Simulation summary

Ti$_{2}$RuAl (space group P4/mmm) was studied in MACE-MPA-0 (machine-learned potential), where its atomic volume equals 15.1 Å3/atom.
Within PBEsol, Al2PAs (space group Cm) is found to have an atomic volume of 21.7 Å3/atom.
Within PBEsol, Ti$_{2}$MoPtSi$_{4}$ (space group Pm) (external pressure of 4 GPa) is found to have an atomic volume of 14.3 Å3/atom.
InCuGa$_{2}$O$_{4}$ (space group P$\bar{6}$m2) (under biaxial strain of +1.6% in the (10$\bar{1}$0) plane) was studied in r2SCAN, where its atomic volume equals 12.1 Å3/atom.
ordered Zr$_{0.2}$Ti$_{0.8}$N (space group R$\bar{3}$m) (under biaxial strain of -0.8% in the (0001) plane) was studied in LDA, where its atomic volume equals 9.5 Å3/atom.
CuInO2 (space group P3m1) was studied in PBEsol, where its atomic volume equals 13.5 Å3/atom. As measured, CuInO2 (R-3m) has a volume of 13.60 Å³/atom (diffraction).
Al3InAs4 (space group P-43m) (+1% uniaxial strain along [110]) was studied in PBE+D3, where its atomic volume equals 24.5 Å3/atom.
Within MACE-MPA-0 (machine-learned potential), ZrTaC2 (space group Pmm2) (-1% biaxial strain in the (010) plane) is found to have an atomic volume of 12.4 Å3/atom.
Within PBE, WSiC$_{2}$ (space group P6$_{3}$mc) (under biaxial strain of -1% in the (0001) plane) is found to have an atomic volume of 11.6 Å3/atom.
the niobium tungsten titanium oxide NbWTi2O8 (space group Cm, no. 8) was studied in r2SCAN, where its atomic volume equals 11.8 Å3/atom.
IrPtNi$_{6}$Si$_{8}$ (space group Pm) (under biaxial strain of -2.4% in the (001) plane) was studied in PBEsol, where its atomic volume equals 12.3 Å3/atom.
BaLi$_{2}$Se$_{2}$ (space group I4/mmm) was studied in PBEsol, where its atomic volume equals 22.2 Å3/atom.